SnGePbSiO8 in Imm2 / DFT-PBEsol / calculated bandgap energy: 0.48 eV
CrW2O9 in P4/mmm / DFT-PBEsol / calculated bandgap energy: 0.00 eV
MgSnO2, freestanding sheet / revPBE+D3(BJ) / calculated bandgap energy: 2.46 eV
wurtzite InP in P63mc / PBE+D3(BJ) / calculated bandgap energy: 0.60 eV [observed: InP (P63mc): band gap = 1.42 eV (nanostructure, 300 K, photoluminescence)]
MgCdSn2O6 in R3, -0.5% biaxial strain in the (0001) plane / DFT-PBEsol / calculated bandgap energy: 1.75 eV
InScSi2O7 in C2, +3% uniaxial strain along [010] / rSCAN / calculated bandgap energy: 3.88 eV
Al2Ga3InAs6 in P3m1, +0.5% biaxial strain in the (11-20) plane / DFT (r2SCAN) / calculated bandgap energy: 0.69 eV
PbAl2TiO6 in P4/mmm / AM05 / calculated bandgap energy: 0.54 eV
ordered SnS1.25Se0.75, freestanding sheet, +4.8% biaxial strain in its plane / PW91 / calculated bandgap energy: 1.13 eV
manganese diboride in P6/mmm, +3% biaxial strain in the (0001) plane, other dimensions held / DFT-PBEsol / calculated bandgap energy: 0.00 eV [observed: unstrained MnB2 (P6/mmm): band gap = 0 eV (a metal, no gap)]
GaScCaC2 in P-4m2 / GW (G0W0@PBE) / calculated bandgap energy: 1.23 eV
GeSi2N4 in R3m, at 5 GPa / GLLB-SC / calculated bandgap energy: 4.70 eV